{"formula": "ThIrGa", "sg": "P31m", "case": "Cu replacing Ir (Cu(Ir)) (next to 3 Ga and 6 Th), site fraction 1/9", "xc": "PBEsol", "substitutional energy [eV]": 1.4}
{"formula": "Bi4Se3Te3", "sg": "P2/m", "case": "sheet, 2 layers", "xc": "LDA", "electron affinity [eV]": 5.1}
{"formula": "GeS", "sg": "R3m", "xc": "PBEsol", "V/N [A^3/atom]": 19, "expt.": "GeS (Pnma): volume 20.48 Å³/atom (diffraction)"}
{"formula": "ThRhAl", "sg": "P-62m", "xc": "LDA", "density of states N(E) averaged over approximately E_F ± 0.4 eV [states/eV per atom]": 0.668}
{"formula": "HfZr2CN2", "sg": "I4mm", "case": "(110) facet, film 4.6 angstroms in thickness", "xc": "PBE", "density of states N(E) averaged over approximately E_F ± 0.2 eV [states/eV per atom]": 0.439}
{"formula": "InAlO3", "sg": "P6_3/mmc", "xc": "MACE-MPA-0+D3(BJ) (machine-learned potential)", "V/N [A^3/atom]": 11}
{"formula": "NbW2CrP2", "sg": "P4mm", "case": "neutral Cr-on-Nb antisite defect (Cr(Nb)), 24-atom supercell, referenced to the pure elements", "xc": "PBE", "formation energy [eV]": 0.9}
{"formula": "YGaAl6N8", "sg": "Pm", "case": "neutral vacant N site (Va(N)) (site 7 of 8), simulation box of 32 atoms", "xc": "PBEsol", "average outward relaxation of the first-neighbor shell around the defect [Å]": -0.052, "largest displacement magnitude among host-lattice atoms [Å]": 0.105}
{"formula": "MgZn", "sg": "C2/m", "case": "(001) facet, film 13.8 angstroms in thickness", "xc": "PET-MAD-S 1.6 (machine-learned potential)", "surface formation energy [J/m2]": 0.9}
{"formula": "NbWSi4", "sg": "C2/m", "case": "(100) surface, 12.1 Å film", "xc": "PBE", "surface formation energy [J/m2]": 2.1}
{"formula": "Al3In", "sg": "I4/mmm", "xc": "PET-MAD-S 1.6 (machine-learned potential)", "C44 [GPa]": 18.58, "ΔH_mix from the I4/mmm end members In and Al [meV per atom]": 142.1, "ν_H": 0.417, "longitudinal sound velocity v_l (polycrystalline) [km/s]": 4.596, "aggregate shear-wave velocity V_S [km/s]": 1.737, "elastic Debye temperature θ_D [K]": 222.9}
{"formula": "CaHCl", "sg": "P6_3/mmc", "case": "(11-20) facet, film 5.8 angstroms in thickness", "xc": "PBE", "electron affinity [eV]": 1.7}
{"formula": "MgH4ZnO4", "sg": "P2/m", "case": "two-dimensional (2D) nanosheet, thickness of 2 layers", "xc": "HSE06@PBE", "calculated band-gap energy [eV]": 4.4}
{"formula": "HgZnSe2", "sg": "P3m1", "case": "(11-20) facet, film 8.3 angstroms in thickness", "xc": "revPBE", "remark": "doubtful: it includes the strain energy of another functional's geometry", "surface formation energy [J/m2]": 0.0}
{"formula": "Zr2Fe", "sg": "I4/mcm", "case": "(101) surface, 8.3 Å film", "xc": "r2SCAN", "mean nearest-neighbour distance [Å]": 2.526, "slab thickness between the outermost nuclei [Å]": 6.870, "minimum nearest-neighbour distance [Å]": 2.466}
{"formula": "Ba", "sg": "Im-3m", "xc": "PBE", "ν_H": 0.237, "expt.": "Poisson's ratio 0.28 (bcc, polycrystal, derived from measured elastic moduli)"}